First-principles data

[OFR2] C15 HfMo2: total magnetic moment per atom = 0.00 μB/atom
[RPBE] tetragonal Y2Fe14B [P4_2/mnm, No. 136]: formation enthalpy = -0.12 eV atom⁻¹
[B3LYP] rhombohedral perovskite PrAlO3: ε_inf = 4.05
[vdW-DF2] zinc blende BeTe: K_0 = 51 GPa; vs expt.: bulk modulus 66.8 GPa
[B3LYP] half-Heusler HoNiSb: lattice parameter a = 6.377 Å; vs expt.: a = 6.262 Å (powder)
[r²SCAN+U] helvine (Be3Mn4Si3O12S): C33 = 171 GPa, C44 = 55.0 GPa, C66 = 55.0 GPa
[optB86b-vdW] ThSi2-type BaGe2 [I4_1/amd, No. 141]: formation enthalpy = -0.58 eV atom⁻¹
[PET-OMATPES (a learned potential that was trained on r²SCAN), at its own relaxed structure and not DFT's] L21 Ru2VSi: volume = 12.9 Å³/atom
[RPBE] α-Cr2O3: aggregate shear modulus = 98.6 GPa, E (polycrystalline average) = 253 GPa, isotropic transverse contraction ratio = 0.280, C11 = 297 GPa, C12 = 117 GPa, C13 = 149 GPa; vs expt.: shear modulus 130 GPa (α-alumina structure, polycrystal, 300 K), Young's modulus 314 GPa (experimental value quoted through Pina et al.), Poisson's ratio 0.266 (isotropic average of measured elastic constants), C11 374 GPa (eskolaite, 298 K), C12 148 GPa (eskolaite, 298 K), C13 175 GPa (eskolaite, 298 K)
[r²SCAN+D3] alpha-Fe2O3: C33 = 314 GPa, C44 = 83.3 GPa, C66 = 92.7 GPa; vs expt.: C33 299.2 GPa (single crystal, 298 K, ultrasonic), C44 85.69 GPa (hematite, single crystal, 298 K), C66 93.5 GPa (hematite, single crystal)
[HSE06+D3] Ba3NiTa2O9 [P-3m1]: computed energy gap = 4.91 eV
[vdW-DF-cx] monoclinic K3CdB5O10 [P2_1/c, No. 14]: formation enthalpy = -2.30 eV atom⁻¹
[PBE] rock salt LaS [Fm-3m, No. 225]: K_0 = 81 GPa; vs expt.: bulk modulus 89 GPa (powder, synchrotron X-ray diffraction in a diamond anvil cell)
[r²SCAN+D4] tetragonal Fe2Ge3 [P-4c2, No. 116]: total magnetic moment per atom = 0.00 μB/atom
[revPBE+D3] green phase BaDy2CuO5: lattice parameter a = 12.156 Å, cell parameter along the b axis = 5.663 Å, lattice constant c = 7.144 Å; vs expt.: a = 12.206, b = 5.673, c = 7.136 Å (diffraction, on the paper's own axes)
[HSEsol] orthorhombic Zn2PN3 [Cmc2_1, No. 36]: computed energy gap = 4.28 eV; vs expt.: band gap 3.7 eV (powder, diffuse reflectance)
[r²SCAN+rVV10] rhombohedral PtTe [R-3m, No. 166]: longitudinal sound speed c_l = 3.02 km/s, transverse sound velocity v_t = 1.57 km/s, Debye temperature (Θ_D) = 179 K
[PBE+D3] face-centered cubic Rh: aggregate shear modulus = 169 GPa, E (polycrystalline average) = 422 GPa, isotropic transverse contraction ratio = 0.252, C11 = 450 GPa, C12 = 200 GPa, C13 = 200 GPa; vs expt.: shear modulus 150 GPa (298 K), Young's modulus 372 GPa (fcc), Poisson's ratio 0.27, C11 412.6 GPa (single crystal, 300 K), C12 194 GPa (fcc, 300 K)
[revTPSS] phenacite (Be2SiO4): C33 = 378 GPa, C44 = 82.7 GPa, C66 = 90.4 GPa; vs expt.: C33 391 GPa (phenacite, single crystal, 298 K), C44 91.4 GPa
[SCAN] Bi2Ga4O9 [Pbam]: formation enthalpy = -1.75 eV atom⁻¹
[G0W0 from r²SCAN] beta-NaFeO2-type ZnGeN2, geometry optimized with r2SCAN: computed energy gap = 3.45 eV; vs expt.: band gap 3.2 eV
[PBEsol] trigonal MgBr2 [P-3m1, No. 164]: volume = 27.8 Å³/atom
[r²SCANh] spinel Yb2CdS4: volume = 24.4 Å³/atom; vs expt.: volume 24.24 Å³/atom (diffraction)
[AM05] pyrophanite (MnTiO3) [R-3]: volume = 10.5 Å³/atom; vs expt.: volume 10.89 Å³/atom (diffraction)
[AM05] AlN [F-43m]: formation enthalpy = -1.33 eV atom⁻¹; vs expt.: AlN (P63mc): formation enthalpy -76.5 kcal/mol, or -1.66 eV/atom (298 K)
[MS2] orthorhombic Os2Si3 [Pbcn, No. 60]: lattice parameter a = 11.122 Å, cell parameter along the b axis = 8.965 Å, lattice constant c = 5.571 Å; vs expt.: a = 11.094, b = 8.927, c = 5.551 Å (diffraction, on the paper's own axes)
[RPBE] inverse spinel NiFe2O4 [Imma, No. 74] (remark: without LO-TO splitting): maximum zone-center phonon frequency (no LO-TO splitting) = 579 cm^-1; vs expt.: NiFe2O4 (alloy, Fd-3m): highest zone-centre phonon 705 cm⁻¹ (295 K, polarized Raman)
[r²SCANh] trigonal SrGe2: volume = 25.3 Å³/atom; vs expt.: volume 25.11 Å³/atom (diffraction)
[revPBE] monoclinic B4C [Cm, No. 8]: static dielectric constant = 8.2; vs expt.: B4C (rhombohedral, R-3m): static permittivity 10
[revTPSS] cubic NbN [Fm-3m, No. 225]: formation enthalpy = -1.07 eV atom⁻¹; vs expt.: NbN (phase not stated): formation enthalpy -56.2 kcal/mol, or -1.22 eV/atom (298 K)
[revPBE] β-pyrochlore CsOs2O6: site-resolved spin magnetic moment of Os = 0.00 Bohr magnetons
[PET-OMat (a learned potential that was trained on PBE), at its own relaxed structure and not DFT's] FeB-type LaSi: formation enthalpy = -0.74 eV atom⁻¹; vs expt.: formation enthalpy -130 kJ/mol (298 K)